With DFT (LDA), we obtain for the (101) surface of FeSi2 (P4/mmm) (11.9 Å film) an E_vac − E_F of 4.77 eV. Measurements on FeSi2 (Cmce) find a work function of 4.7 eV (film, ultraviolet photoelectron spectroscopy).
With DFT (PBEsol), we obtain for the SnAlS₂(100) surface (I4/mcm) (d_slab = 15.6 Å) an E_vac − E_F of 4.08 eV.
With hybrid DFT (HSE06), we obtain for neutral interstitial tantalum in InNbTaC (P6̄m2) (supercell of 32 atoms) a density of electronic states g(E) within roughly 0.4 eV on either side of the Fermi level of 0.329 states/eV per atom.
With DFT (PBEsol), we obtain for the PtK₂RbO₄(100) surface (I4̄m2) (d_slab = 6.3 Å) an E_vac − E_F of 3.95 eV.
Calculations on a chlorine atom occupying an oxygen lattice site in melilite-type MnSr₂Ge₂OS₆ (1 out of 4) with r2SCAN+rVV10 (remark: not the ground state) yield a substitution energy E_sub of 3.63 eV.
With r2SCAN+D3(BJ), we obtain for the YSeF(101̄0) surface (P6₃/mmc) (d_slab = 10.5 Å) an ionization energy of 6.58 eV.
Calculations on a neutral bismuth monovacancy in Bi₂AsTe (R3̄m) (supercell of 32 atoms) with DFT (PBEsol) yield a density of electronic states g(E) within roughly 0.4 eV on either side of the Fermi level of 0.446 states/eV per atom.
With hybrid DFT (HSE06), we obtain for the Al₃ZnCo₂(110) surface (P4/mmm) (d_slab = 8.1 Å) a net magnetic moment μ of 0.40 μB/atom.
Calculations on the ordered In₀.₆Ga₀.₄P₀.₄Sb₀.₆(112̄0) surface (R3m) (d_slab = 8.6 Å) with DFT (LDA) yield an E_vac − E_CBM of 3.99 eV.
Calculations on the FeRbCs₂F₆(110) surface (Fm3̄m) (d_slab = 13.0 Å) with DFT (LDA) yield a net magnetic moment μ of 0.50 μB/atom.
Calculations on the (110) surface of ScHfRhCo (F-43m) (11.2 Å film) with DFT (r2SCAN) yield a net magnetic moment μ of 0.15 μB/atom.
Calculations on Al₈CuRhTi₂ (P4/mmm) with v2-sregTM yield a density of electronic states g(E) within roughly 0.4 eV on either side of the Fermi level of 0.532 states/eV per atom.
With RS-DDH, we obtain for a phosphorus atom occupying a selenium lattice site in ordered CdS₀.₅Se₀.₅ (P4̄m2) (1 out of 8) (remark: doubtful: the k-mesh, or the interpolation on it, may be too coarse) a total spin moment m_s of the cell of 1 μ_B and a maximum atom-resolved spin moment of 0.359 μ_B.
With DFT (PBEsol), we obtain for a hafnium atom occupying a scandium lattice site (14-fold site) in Ru₄VSc₃ (P4/mmm) (1 out of 12) a substitution energy E_sub of -0.53 eV.
Calculations on a neutral silver antisite on the platinum site in Ag₃Pt₂Sc₃ (P31m) (24-atom simulation cell, with respect to the elemental phases) with DFT (PBEsol) yield a defect formation enthalpy ΔH_f of 1.79 eV.
With DFT (PBEsol), we obtain for a neutral copper monovacancy in Cu₂Pd (I4/mmm) (27-atom simulation cell, Pd-rich chemical potentials) a defect formation enthalpy ΔH_f of 1.06 eV.
Calculations on Pb₂Cu (Fm3̄m) with HISS yield a volume of 25.1 Å³/atom.
Calculations on a rhenium atom occupying a ruthenium lattice site in rutile RuO₂ (1 out of 8) with DFT (r2SCAN) yield a spin polarization around the Fermi energy of 3.88 %.
With DFT (r2SCAN), we obtain for a neutral H interstitial in Zr6AuBi2 (P31m) (27-atom cell) a density of electronic states g(E) within roughly 0.4 eV on either side of the Fermi level of 0.620 states/eV per atom.
With HSE06+D3, we obtain for a two-dimensional crystal of AlGaSe₃ (Cmc2₁) (2-layer) a computed minimum direct band gap of 2.989 eV.
Calculations on ordered Mg₀.₂Zn₀.₈S₀.₆Te₀.₄ (R3m) with DFT (r2SCAN) yield a formation energy per atom of -0.81 eV/atom.
Calculations on a lead atom occupying a tin lattice site in Sn₂NiY₆ (P6̄2m) (1 out of 6) with r2SCAN+SOC yield a density of electronic states g(E) within roughly 0.4 eV on either side of the Fermi level of 1.230 states/eV per atom.
Calculations on a vanadium atom occupying a titanium lattice site in Sn₃TiSr (P6₃/mmc) (1 out of 6) with DFT (PBEsol) yield a substitution energy E_sub of 0.68 eV.
Calculations on FeCr₃B₂ (Fmm2) with TASK (remark: doubtful) yield a density of electronic states g(E) within roughly 0.4 eV on either side of the Fermi level of 0.581 states/eV per atom, a spin polarization around the Fermi energy of -31.91 % and a maximum atom-resolved spin moment of 2.316 μ_B.
With rev-vdW-DF2, we obtain for SnSbSe3 (R-3) a volume of 28.3 Å³/atom.
With DFT (r2SCAN), we obtain for In₄CoPd (P4/mmm) a C33 of 137.7 GPa, a C44 of 33.29 GPa, a Poisson's ratio (Hill) of 0.339, a speed of sound (longitudinal, polycrystalline) of 4.071 km/s, a v_t (polycrystal) of 2.010 km/s and a Debye characteristic temperature from elastic data of 245.2 K.
With SCAN+rVV10, we obtain for a selenium atom occupying a chlorine lattice site (site 2 of 2) in SnTl₂SrCl₆ (R3) (1 out of 18) a total spin moment m_s of the cell of 1 μ_B and a maximum atom-resolved spin moment of 0.317 μ_B.
With rSCAN, we obtain for a cobalt atom occupying a magnesium lattice site (6-fold site) in Mg₂SiO₄ (Cmc2₁) (12.5% Co substitution) a total spin moment m_s of the cell of 3 μ_B and a maximum atom-resolved spin moment of 2.639 μ_B.
With DFT (LDA), we obtain for a neutral manganese antisite on the palladium site in Cu₄PdMn (F4̄3m) (24-atom simulation cell, with respect to the elemental phases) (remark: doubtful: it includes the strain energy of another functional's geometry) a defect formation enthalpy ΔH_f of 1.69 eV.
Calculations on a neutral vanadium monovacancy (site 1 of 7) in Pd₃V₁₃ (Amm2) (supercell of 32 atoms) with DFT (PBEsol) yield a density of electronic states g(E) within roughly 0.4 eV on either side of the Fermi level of 1.107 states/eV per atom.
Calculations on Ni₄Ti₇La (Imm2) (two widely spaced dopants) with hybrid DFT (HSE06) (remark: doubtful: it includes the strain energy of another functional's geometry) yield a binding energy E_b of the defect pair (negative for attraction) of -1.136 eV.
Calculations on Ir₃VCa₂ (P6₃/mmc) with hybrid DFT (HSE06) yield a computed E_gap of 0.00 eV.